DFT results

1. ferroelectric LiNbO3 [R3c]: PET-OMat-S (machine-learned potential) volume 11.1 Å³/atom; vs experimental value: volume = 10.62 Å³/atom (293 K, diffraction)
2. orthorhombic ZnCd4Te5 (100) [#44], 6.9 Å film: PBE surface energy 0.23 J/m2
3. rhombohedral GaInPAs (11-20) [#160], 10.3 Å film: PBE+D4 ionization energy 5.08 eV
4. hexagonal WS2 [#194], neutral Li in an interstitial position, 24-atom cell, W-rich: PBE (remark: doubtful: it includes the strain energy of another functional's geometry) formation energy 0.01 eV
5. HfFe2 [Fd-3m], V substituting for Hf, 1 in 8: PBEsol (remark: doubtful) substitution energy 1.08 eV
6. TaNbW2 [C2/c], (001) surface, 9.2 Å film: PET-OMAD-S (machine-learned potential) surface energy 2.92 J/m2
7. hexagonal MoWSe4 [#187], neutral Cu in an interstitial position, 24-atom cell, from the pure elements: PBEsol (remark: doubtful: it includes the strain energy of another functional's geometry) formation energy 1.86 eV
8. BiSbTe3, sheet: HSE03 ionization energy 5.53 eV
9. AuGaTe2 [P3m1], (11-20) surface, 6.6 Å film: LDA mean distance to the nearest neighbour 2.623 Å, distance between the film's outermost nuclei 5.116 Å, shortest distance between two atoms 2.558 Å
10. rhombohedral FeMnBi2O6 [#146]: r2SCAN largest spin moment on one atom 3.726 μB
11. orthorhombic BiNaS2 (100) [#43], 10.2 Å film: LDA electron affinity 4.11 eV
12. NaLaZr2O6 [Imm2], neutral La vacancy, 40-atom cell, from the pure elements: MACE-MPA-0 (machine-learned potential) formation energy 10.43 eV
13. triclinic Hg3ZnCd8S2Se10 [#1]: r2SCAN mean distance from Zn to its 4 nearest neighbours 2.475 Å
14. rhombohedral Sn2HfS6 [#148], 2D sheet, 1 layer: PBE+D3(BJ) electron affinity 5.78 eV
15. hexagonal Nb3Ta2N5 [#187], substitutional Mo on the Ta site, 1 in 8: PBE density of states within about 0.4 eV of the Fermi level 0.092 states/eV per atom
16. trigonal ZnMg2Au3 [#164]: SevenNet-l3i5 (machine-learned potential) formation energy -0.49 eV/atom
17. Ga2AlAsSb2 [Imm2]: PET-OMat-S+D3(BJ) (machine-learned potential) lowest optical phonon at the zone centre (negative if imaginary) 51.02 cm⁻¹
18. tetragonal TiZrSr2O6 (100) [#87], 5.6 Å film: r2SCAN surface energy 1.08 J/m2
19. orthorhombic VWO4 [#65]: PBE density of states within about 0.2 eV of the Fermi level 0.454 states/eV per atom, spin polarisation near the Fermi level 57.06 %, largest spin moment on one atom 1.349 μB
20. L11 PtCo (10-10), 5.4 Å film: PBEsol density of states within about 0.2 eV of the Fermi level 1.245 states/eV per atom, spin polarisation near the Fermi level -64.74 %, largest spin moment on one atom 1.971 μB
21. cubic AlAu2Mn (110) [#225], 8.9 Å film: PBE density of states within about 0.2 eV of the Fermi level 0.435 states/eV per atom, spin polarisation near the Fermi level -23.45 %, largest spin moment on one atom 4.276 μB
22. monoclinic AlScO3 [#12]: SevenNet-l3i5 (machine-learned potential) formation energy -3.26 eV/atom
23. rhombohedral HgZnTe2 (11-20) [#160], 11.3 Å film: PBE+D3(BJ) ionization energy 5.02 eV
24. ScTaB2 [Pmn21]: PET-OMAD-S (machine-learned potential) volume 11.8 Å³/atom
25. VNbC2 [P-6m2], (11-20) surface, 4.5 Å film: PBEsol calculated band gap 0.00 eV
26. C49-TiSi2: PW91 density of states within about 0.2 eV of the Fermi level 0.265 states/eV per atom
27. cubic In4AsP3 [#215]: LDA volume 25.6 Å³/atom
28. TiPtSe4 [P-3m1], neutral Ti vacancy, 36-atom cell: PBE+D3(BJ) density of states within about 0.4 eV of the Fermi level 0.404 states/eV per atom
29. orthorhombic Al2GaN3 [#36], neutral antisite N on the Al sublattice (site 2 of 2), 24-atom cell, from the pure elements: LDA (remark: doubtful: it includes the strain energy of another functional's geometry) formation energy 8.87 eV
30. rock-salt MnO (001), 6.7 Å film: PBE (remark: not the ground state) net magnetic moment 2.44 μB/atom
31. sulvanite-type TaCu3S4 [#215], substitutional I on the S site, 1 in 16: PBEsol (remark: doubtful: the moment doesn't fit the electron count, so bands are partly filled on this k-mesh) net spin moment of the cell 0.563 μB, largest spin moment on one atom 0.128 μB
32. InAs, (110) film, about 11 Å thick, with N for the outermost As: PBE work function 4.44 eV